Simulation summary

C4H4Br2HgN2 [C2/c, No. 15] by HSE06+D3(BJ) => theoretical minimum direct band gap 3.194 eV, VRH shear modulus G 4.12 GPa, Hill-averaged Young's modulus 11.24 GPa, Poisson's ratio (Hill) 0.365, speed of sound (longitudinal, polycrystalline) 2.203 km s⁻¹, transverse acoustic velocity v_T in polycrystalline form 1.016 km s⁻¹
Rb1 Se2 Yb1 [R-3m, No. 166], (0001) in-plane biaxial strain of +1%, no out-of-plane cell relaxation by GGA-PBEsol (remark: 4f levels left out) => theoretical minimum direct band gap 2.621 eV
H6 Mg1 Pb1 Sr1 [P3m1, No. 156] by N12 => theoretical minimum direct band gap 2.256 eV
Zr3TeSeS4, sheet by HSE06@PBE => theoretical minimum direct band gap 2.175 eV
Cr1 Cu2 S4 [I-42m, No. 121] by HSE06 => theoretical minimum direct band gap 1.438 eV
BiPTe2S4 [P1] by B3LYP => theoretical minimum direct band gap 2.328 eV
Mg3HgZnTe5 [R3m] by HSE06 => theoretical minimum direct band gap 1.477 eV
O2 Sr1 [I4/mmm, No. 139], 12 GPa by HSE06 => theoretical minimum direct band gap 4.508 eV, harmonic mean of the directional hole effective masses 2.141 m_e
Al4InGaP4As2 [Cm] by HSE06 => theoretical minimum direct band gap 2.386 eV
PbGe4SiN8 [I-4] by SCAN => theoretical minimum direct band gap 1.425 eV
Na2Ni3O4 [Immm] by HSE06 => theoretical minimum direct band gap 2.961 eV
C2H6Mg [P21/c, No. 14] by rVV10 => theoretical minimum direct band gap 2.543 eV
Na3 P1 S4 [Pmn21, No. 31], with the lattice vectors of Na3PSe4 by HSE06 => theoretical minimum direct band gap 3.605 eV; vs experiment: unstrained Na3 P1 S4 (P-421c): band gap 4.05 eV (powder, UV-vis diffuse reflectance)
C4H6Se [C2/c, No. 15] by HSE06+D3(BJ) => theoretical minimum direct band gap 2.652 eV
La3 Li3 Pd2 Pt1 Si3 [Imm2, No. 44] by AM05 => theoretical minimum direct band gap 0.482 eV
C1 Cd1 F1 K1 O3 [P-6m2, No. 187] by r2SCAN+D4 => theoretical minimum direct band gap 2.672 eV; vs experiment: optical gap 5.46 eV (powder, UV-vis diffuse reflectance)
S4 Sb1 Sr1 [P-1, No. 2], (001) in-plane biaxial strain of +3%, no out-of-plane cell relaxation by AK13 => theoretical minimum direct band gap 1.665 eV
2H-InAs, +2% uniaxial strain parallel to [0001] by HSE06 => theoretical minimum direct band gap 0.334 eV; vs experiment: InAs (wurtzite, P63mc): band gap 0.48 eV (nanostructure, 10 K, polarized photocurrent spectroscopy)
S [C2/c], +4.5% shear strain between [010] and [001] by rev-vdW-DF2 => theoretical minimum direct band gap 1.349 eV
C22H24O4 [P-1, No. 2] by SCC-DFTB+LJ (tight binding) => theoretical minimum direct band gap 2.607 eV
C12H8AuN5O3 [C2, No. 5], -1.5% isotropic strain within the (001) plane by rVV10 => theoretical minimum direct band gap 1.052 eV
AlSbSe [P21/m] by MS2 => theoretical minimum direct band gap 1.744 eV
I2 O2 Sr2 Zn1 [C2/m, No. 12] by HSE06 => theoretical minimum direct band gap 4.738 eV
Cd1 Hg2 S1 Te2 [I-4m2, No. 119] by HSE12 => theoretical minimum direct band gap 0.802 eV
F3 La1 [Pmmn, No. 59] by PBE0-1/3 => theoretical minimum direct band gap 11.44 eV; vs experiment: F3 La1 (P-3c1): band gap 10.0 eV (approximate)
C6H8N2O2 [P21/c, No. 14], (001) in-plane biaxial strain of +2.4%, no out-of-plane cell relaxation by optB88-vdW => theoretical minimum direct band gap 2.270 eV
C4H20B4Cl2N2O6 [P-1, No. 2], +1.6% uniaxial strain parallel to [010] by DD-RSH-CAM => theoretical minimum direct band gap 8.344 eV
BaP2O4H4 [Ccce], +1% uniaxial strain along [001] by HSE06+D3(BJ) => theoretical minimum direct band gap 6.696 eV, harmonic mean of the directional hole effective masses 1.590 m_e
Sn3SeTe2 [C2/c] by r2SCAN0 => theoretical minimum direct band gap 0.442 eV
Ag2 Hf1 O6 S1 [Fm-3m, No. 225], 7.5 GPa by HLE17 => theoretical minimum direct band gap 2.940 eV
Na2 Se4 Si1 Zn1 [I-4, No. 82], 6 GPa by HSE06 => theoretical minimum direct band gap 3.288 eV, harmonic mean of the directional hole effective masses 0.471 m_e
CaSe [Pm-3m] by HSE06 => theoretical minimum direct band gap 1.573 eV, harmonic mean of the directional hole effective masses 0.318 m_e; vs experiment: CaSe (Fm-3m): smallest direct gap 4.9 eV